| formula | symmetry | case | method | remark | volume per atom [Å³ per atom] | experimental value |
|---|---|---|---|---|---|---|
| Sc3Hf2ZrIr6 | Cmmm | - | r2SCAN | - | 17.1 | - |
| ordered Hf0.2Ti0.8N | I4/mmm | uniaxially strained by +1.5% along [110] | PBEsol | - | 9.9 | - |
| gamma-Cu3Sn | - | - | MACE-MPA-0 (machine-learned potential) | - | 14.5 | Cu3Sn (Cmcm): volume = 14.29 Å³/atom (293 K, diffraction) |
| Ca4HgPb2 | R-3m | - | r2SCAN | - | 32.1 | - |
| HfMo2Mn | F-43m | - | PET-OMat-S (machine-learned potential) | - | 15.6 | - |
| brookite TiO2 | - | -0.75% equibiaxial strain in (001) | r2SCAN | - | 10.7 | unstrained TiO2 (Pbca): volume = 10.72 Å³/atom (diffraction) |
| Ru3Mo3Ni2 | P4mm | - | MS0 | - | 13.5 | - |
| Mn2Ge | P6_3/mmc | +2.25% equibiaxial strain in (0001) | WC | - | 12.7 | - |
| CsLaSTe | R3m | - | PBEsol | - | 36.2 | - |
| IrTe6Br3 | R-3c | uniaxially strained by +1.5% along [0001] | r2SCAN+rVV10 | - | 31.3 | - |
| Fe4CoNi2 | Fmm2 | +1% equibiaxial strain in (001) | PET-OMat-S (machine-learned potential) | - | 11.5 | - |
| Sc3CrN | Pm-3m | - | HSE06 | not the ground state | 17.9 | - |